{"compound": "BiScO3", "space_group": "P3m1, no. 156", "method": "GGA-PBEsol", "volume [Å3/atom]": 13.1, "measured": "BiScO3 (C2): volume 13.73 Å³/atom (diffraction)"}
{"compound": "W2Se3Te", "space_group": "P-6m2, no. 187", "system": "P3m1 order with 15% unlike pairs", "method": "DFT-LDA", "harmonic mean of the directional hole effective masses [m₀]": 1.023}
{"compound": "α-MoSi2", "system": "at 12 GPa", "method": "GGA-PBEsol", "lowest optical phonon frequency at Γ (imaginary shown as negative) [cm^-1]": 306.3}
{"compound": "CoSi2", "space_group": "I4/mmm, no. 139", "method": "r2SCAN meta-GGA", "volume [Å3/atom]": 11.7, "measured": "CoSi2 (Fm-3m): volume 12.87 Å³/atom (diffraction)"}
{"compound": "L10 NiCu", "system": "-1.6% biaxial strain in the (001) plane", "method": "EAM (force field)", "volume [Å3/atom]": 11.4}
{"compound": "PbGe2SiO8", "space_group": "Cmmm, no. 65", "method": "GGA-PBEsol", "volume [Å3/atom]": 10.1}
{"compound": "MoNbS2Se2", "space_group": "P3m1", "method": "DFT-LDA", "calculated VBM–CBM gap [eV]": 0.00}
{"compound": "Heusler VFe2Al", "system": "-4.5% uniaxial strain along [001], other dimensions held", "method": "DFT-LDA", "remark": "without LO-TO splitting", "maximum zone-center phonon frequency (no LO-TO splitting) [cm^-1]": 447}
{"compound": "Zn2SnGeO6", "space_group": "C2/m, no. 12", "system": "+2% uniaxial strain along [001], other dimensions held", "method": "r2SCAN meta-GGA", "calculated minimum direct band gap [eV]": 2.072}
{"compound": "SnSi2CGe2", "space_group": "P3m1", "system": "+2% biaxial strain in the (0001) plane", "method": "r2SCAN+SOC", "volume [Å3/atom]": 20.1}
{"compound": "InAlSb2", "space_group": "P3m1, no. 156", "method": "DFT-LDA", "compression modulus [GPa]": 51}
{"compound": "K2NiF4-type Ba2SnO4", "system": "-3.6% biaxial strain in the (001) plane", "method": "GGA-PBE", "volume [Å3/atom]": 16.2, "measured": "unstrained Ba2SnO4 (I4/mmm): volume 16.17 Å³/atom (diffraction)"}
{"compound": "Au2Ta2P3Cl3", "space_group": "Amm2, no. 38", "method": "GGA-PBEsol", "volume [Å3/atom]": 18.6}
{"compound": "Bi3SbTe6", "space_group": "R-3m", "method": "MACE-MPA-0+D3(BJ) (machine-learned potential)", "volume [Å3/atom]": 33.4}
{"compound": "Sc2Ti2O7", "space_group": "C2/m, no. 12", "method": "rigid-ion Morse (force field)", "volume [Å3/atom]": 13.2}
{"compound": "BeGeAs2", "space_group": "R3m, no. 160", "system": "on the lattice of BeSnAs2", "method": "GGA-PBE", "density of states within about 0.2 eV of the Fermi energy [states/eV per atom]": 0.081}
{"compound": "Cu2FeNiO4", "space_group": "P2/c, no. 13", "method": "PBE+U", "magnetization M [μ_B/atom]": 0.75}
{"compound": "MgCd2ZnSe4", "space_group": "Pm, no. 6", "method": "GGA-PBE", "m_e* [m₀]": 0.10}
{"compound": "Sr2AlBiO6", "space_group": "Fm-3m", "system": "at 6 GPa", "method": "MACE-MPA-0 (machine-learned potential)", "volume [Å3/atom]": 12.6}
{"compound": "TaNb3S8", "space_group": "P2/m, no. 10", "system": "-2% biaxial strain in the (001) plane", "method": "GFN1-xTB (tight binding)", "density of states within about 0.4 eV of the Fermi energy [states/eV per atom]": 0.835}
{"compound": "W2S3Te", "space_group": "Pmc2_1, no. 26", "system": "-1.2% uniaxial strain along [100]", "method": "PET-OMat-S+D3(BJ) (machine-learned potential)", "volume [Å3/atom]": 19.3}
{"compound": "CSi3", "space_group": "R3m, no. 160", "method": "SevenNet-0 (machine-learned potential)", "lowest optical phonon frequency at Γ (imaginary shown as negative) [cm^-1]": 160.6}
{"compound": "D0a NbNi3", "system": "+1.2% biaxial strain in the (010) plane", "method": "r2SCAN meta-GGA", "volume [Å3/atom]": 12.2, "measured": "unstrained NbNi3 (Pmmn): volume 12.44 Å³/atom (diffraction)"}
{"compound": "VSnSe4", "system": "sheet, +2% uniaxial strain in its plane, at right angles to a shortest lattice vector, other dimensions held", "method": "WC", "work function Φ [eV]": 5.70}
{"compound": "cubic SrTiO3", "space_group": "Pm-3m", "method": "MACE-MPA-0+D3(BJ) (machine-learned potential)", "remark": "without LO-TO splitting", "maximum zone-center phonon frequency (no LO-TO splitting) [cm^-1]": 520, "measured": "highest zone-centre phonon 546 cm⁻¹ (cubic perovskite, earlier experimental reports)"}
{"compound": "BaCuP", "space_group": "P63/mmc", "system": "+0.5% uniaxial strain along [0001]", "method": "DFT-LDA", "average strain perpendicular to the loading direction [%]": -0.139}
{"compound": "BaCd2P2", "space_group": "P-3m1", "method": "PET-OMat-S (machine-learned potential)", "compression modulus [GPa]": 50}
{"compound": "GaAl2P3", "space_group": "P3m1, no. 156", "method": "GLLB-SC", "m_e* [m₀]": 0.36}
{"compound": "CsBaBr3", "space_group": "Pnma", "method": "MACE-MPA-0 (machine-learned potential)", "arithmetic mean of the Voigt and Reuss shear moduli [GPa]": 5.36, "Hill-averaged Young's modulus [GPa]": 14.04, "ν_H": 0.309, "v_L (polycrystal) [km s⁻¹]": 2.239, "v_t (polycrystal) [km s⁻¹]": 1.178, "θ_D^el [K]": 111.2}
{"compound": "GaAlN2", "space_group": "R3m, no. 160", "system": "at 0.5 GPa", "method": "HSE06@PBE", "calculated VBM–CBM gap [eV]": 3.81}
{"compound": "HgZnS2", "space_group": "Cm, no. 8", "system": "+3% uniaxial strain along [010], other dimensions held", "method": "GGA-PBEsol", "m_e* [m₀]": 0.07}
{"compound": "rutile MgF2", "system": "-3.6% biaxial strain in the (001) plane, other dimensions held", "method": "GGA-PBE", "calculated VBM–CBM gap [eV]": 7.46, "measured": "unstrained MgF2 (P42/mnm): band gap 12.4 eV (reflectance)"}